MACE-MPA-0 (machine-learned potential) gives tialite (aluminum titanate) an average volume per atom of 10.5 Å³ per atom. PBEsol gives Ca2SnO4 (calcium orthostannate) in I4/mmm an average volume per atom of 13.7 Å³ per atom. Experimentally, Ca2SnO4 (Pbam) has a volume of 13.02 Å³/atom (diffraction). HSE06 predicts that BaCaScTiO6 in F-43m has an average volume per atom of 12.9 Å³ per atom. r2SCAN predicts that SnSe3 in P4/nmm has an average volume per atom of 26.3 Å³ per atom. PBEsol predicts that Ru2RhNi2Co5 in R-3m has an average volume per atom of 11.5 Å³ per atom. r2SCAN predicts that Nb2WVS8 in Cmmm has an average volume per atom of 19.5 Å³ per atom. MACE-MPA-0 (machine-learned potential) predicts that Zr4LiC2Bi in P-6m2 has an average volume per atom of 18.5 Å³ per atom. LDA predicts that Sr3Fe3Si2NbO14 in P321 (spins parallel) (remark: doubtful: the cell isn't fully relaxed) has an average volume per atom of 12.8 Å³ per atom. PBEsol gives Pd3Te8 in R-3 (under an applied pressure of 4 GPa) an average volume per atom of 23.3 Å³ per atom. HSE06+D3 predicts that C14H12Cl6Si2 in P-1 has an average volume per atom of 13.7 Å³ per atom. In the lab, C14H12Cl6Si2 (P-1) shows a volume of 13.78 Å³/atom (293 K, diffraction). MACE-MPA-0 (machine-learned potential) predicts that Y4AlSb5 in I4/m has an average volume per atom of 29.3 Å³ per atom. r2SCAN predicts that Pd3Ag2 in P4/mmm has an average volume per atom of 15.8 Å³ per atom. PET-OMat-S (machine-learned potential) predicts that Hf8NiCo3 in P4/mmm (+0.75% isotropic strain within the (001) plane) has an average volume per atom of 17.9 Å³ per atom. r2SCAN predicts that AgAu2PSe4 in I-42m has an average volume per atom of 24.7 Å³ per atom. r2SCAN+D3(BJ) predicts that TiMo3SSe7 in Cm (under an applied pressure of 2 GPa) has an average volume per atom of 19.6 Å³ per atom. PBEsol gives PbMn2Cl6 in P-31m (uniaxial [0001] strain of -1%) an average volume per atom of 24.6 Å³ per atom. r2SCAN+rVV10 predicts that C4H16B5NO11 in P1 (+1.5% isotropic strain within the (001) plane) (remark: doubtful: the cell isn't fully relaxed) has an average volume per atom of 9.2 Å³ per atom. Measurements on unstrained C4H16B5NO11 (P1) find a volume of 9.50 Å³/atom (120 K, diffraction). r2SCAN predicts that ordered Mg0.5Cd0.5MoO4 in P2 has an average volume per atom of 11.7 Å³ per atom. r2SCAN predicts that Pd3InSn2 in P6/mmm (P6/mmm configuration, 30% heteroatomic pairs) has an average volume per atom of 20.3 Å³ per atom. SevenNet-l3i5 (machine-learned potential) predicts that PbZnSTe in I-4m2 has an average volume per atom of 26.4 Å³ per atom. PET-OMAD-S (machine-learned potential) predicts that SrY2Se4 in P2/m has an average volume per atom of 29.2 Å³ per atom. PBEsol gives LaLuO3 (lanthanum lutetium oxide) in R-3c an average volume per atom of 14.5 Å³ per atom. PBEsol predicts that KLiZnO2 in C2/m (uniaxial [001] strain of +1.2%) has an average volume per atom of 12.7 Å³ per atom. PET-MAD-S 1.6 (machine-learned potential) gives InF (indium monofluoride) in Fm-3m an average volume per atom of 20.7 Å³ per atom.